DFT results

Formula	Space group	System	Method	Remark	Result	lab value
CdCaGe	P4/nmm	-	hybrid DFT (HSE06)	-	lowest zone-center optical phonon frequency (negative if imaginary) 80.32 cm-1	-
Ag₃ScY₂	P4/mmm	on the lattice of Y2ScCu3	hybrid DFT (HSE06)	-	theoretical bandgap energy 0.00 eV	-
CsSr2F5	I4/mmm	-	DFT-PBEsol	doubtful	directional harmonic mean hole mass ⟨1/m_h*⟩⁻¹ 3.439 m_0	-
Pd₅Ni	P-62m	-	DFT (r2SCAN)	doubtful: two programs disagree under PBEsol	volume 14.5 A^3/atom	-
Ca4H6BrCl	C2/m	+1.5% biaxial strain in the (010) plane	r2SCAN+D3(BJ)	-	strain energy per atom 1.792 meV per atom; direction-averaged in-plane stress σ_ip (positive for tension) 1.308 GPa	-
ordered Si₀.₅Ge₀.₅O₂	I-4	-	SCAN+rVV10	-	theoretical bandgap energy 5.38 eV	-
ilmenite NiTiO3	R-3	-	PET-OMat-S (machine-learned potential)	not the ground state	volume 10.4 A^3/atom	volume = 10.11 Å³/atom (diffraction)
Mg2LuAg	F-43m	-	DFT (LDA)	-	mean density of states in a window of roughly ±0.2 eV centred on E_F 0.631 states/eV per atom; average v_F 4.945 10⁵ m/s	-
1T-hafnium(IV) selenide	-	at 1 GPa	optB88-vdW	-	lowest zone-center optical phonon frequency (negative if imaginary) 99.12 cm-1	-
ZrRb₂Cl₂I₄	C2/m	-	hybrid DFT (HSE06)	-	shortest Zr–neighbor distance in the first coordination shell 2.438 Å; longest center-to-vertex distance in the Zr coordination polyhedron 2.438 Å	-
MoW₅N₆	P-62m	-	PET-OMat-S (machine-learned potential)	-	elastic stiffness constant C44 90.66 GPa; VRH Poisson's ratio 0.334; aggregate compressional wave velocity V_P 6.036 km/s; transverse wave speed c_T in a polycrystalline solid 3.015 km/s; Debye temperature (elastic) 462.5 K	-
GaLuSe₂	Pm	-	mBEEF	doubtful: it includes the strain energy of another functional's geometry	formation energy -1.15 eV/atom	-
CaAg₄Sb₂	R-3m	-	TM	-	volume 21.4 A^3/atom	-
Pd₂CaAs₂P₂	Immm	-	DFT (r2SCAN)	doubtful: the cell and its end members may not have kept one structure	CaPd₂P₄–CaPd₂As₄ mixing energy (I4/mmm endmembers as reference) 29.38 meV per atom	-
ordered ZnS₀.₄Se₀.₄Te₀.₂	R3m	+3% biaxial strain in the (10-10) plane	MACE-MPA-0 (machine-learned potential)	-	lowest zone-center optical phonon frequency (negative if imaginary) 33.75 cm-1	-
GaIn₅As₂P₂Sb₂	C2	-	MACE-MPA-0+D3(BJ) (machine-learned potential)	-	VRH shear modulus G 21.80 GPa; isotropic Young's modulus in the Voigt–Reuss–Hill (VRH) scheme 58.09 GPa; highest Gamma-point phonon wavenumber of the calculated cell 320.0 cm-1; In₅GaP₄Sb₂–In₅GaAs₄Sb₂ mixing energy (C222 endmembers as reference) -6.344 meV per atom; VRH Poisson's ratio 0.333; H_V (empirical estimate) 3.291 GPa	-
Mg4SeTe3	I-42m	+1.6% biaxial strain in the (001) plane, other dimensions held	GW (G₀W₀@PBE)	-	theoretical direct band gap 3.381 eV	-
W3MoSe2Te6	P3m1	-1.2% uniaxial strain along [1-100]	hybrid DFT (HSE06)	-	theoretical direct band gap 0.651 eV	-
NbWTiC3	P3m1	-	DFT (r2SCAN)	-	formation energy -0.07 eV/atom	-
Ni5SnSb	P4/mmm	on the lattice of Pt5SnSb	DFT (r2SCAN)	-	mean density of states in a window of roughly ±0.2 eV centred on E_F 0.751 states/eV per atom	-
TaRbSI₄	C2	-	DFT (LDA)	doubtful	directional harmonic mean hole mass ⟨1/m_h*⟩⁻¹ 0.916 m_0	-
MnCo3Ni	Cm	-	DFT-PBEsol	doubtful	magnetic moment per atom 0.44 μ_B/atom	-
VTaGe	P4/nmm	-	DFT-PBEsol	-	volume 14.9 A^3/atom	-
ordered Mo₀.₅W₂.₅Pt	C2/m	-	DFT (r2SCAN)	-	volume 15.7 A^3/atom	-
Ba2Sr3Pd	Immm	-	hybrid DFT (HSE06)	-	mean density of states in a window of roughly ±0.2 eV centred on E_F 0.782 states/eV per atom; VRH shear modulus G 8.41 GPa; isotropic Young's modulus in the Voigt–Reuss–Hill (VRH) scheme 20.67 GPa; VRH Poisson's ratio 0.229; aggregate compressional wave velocity V_P 2.640 km/s; transverse wave speed c_T in a polycrystalline solid 1.566 km/s	-
In₃NaP₂Te₂	P-4m2	-1% biaxial strain in the (001) plane	hybrid DFT (HSE06)	-	unit cell dimension a 4.267 Å; unit-cell parameter c 13.63 Å; density 4.581 g/cm3; average nearest-neighbor distance 2.681 Å; shortest Te–neighbor distance in the first coordination shell 2.767 Å; longest center-to-vertex distance in the Te coordination polyhedron 3.045 Å	-
Cd₂Rh	P4/mmm	-	r2SCAN+rVV10	-	volume 20.4 A^3/atom	-
Al4Si	I4/m	-	DFT (LDA)	-	formation energy 0.06 eV/atom	-
Sr₃Ra₃Se₂O₄	P-1	on the lattice of Ra3Sr3S2O4	LC-ωPBE	-	theoretical bandgap energy 7.73 eV	-
Al₄ZnTi₅	P4/mmm	-	PET-MAD-S 1.6 (machine-learned potential)	without LO-TO splitting	ω_max(Γ) 331 cm-1	-
ordered LaAl₀.₅In₀.₅O₃	P2₁/c	-	DFT (r2SCAN)	-	lowest zone-center optical phonon frequency (negative if imaginary) 88.26 cm-1; mean high-frequency relative permittivity 4.382; static refractive index n(0) averaged over directions 2.093	-
GaInZnGeN₄	Pm	on the lattice of ZnInGaSnN4	DFT (r2SCAN)	-	lowest zone-center optical phonon frequency (negative if imaginary) 108.7 cm-1	-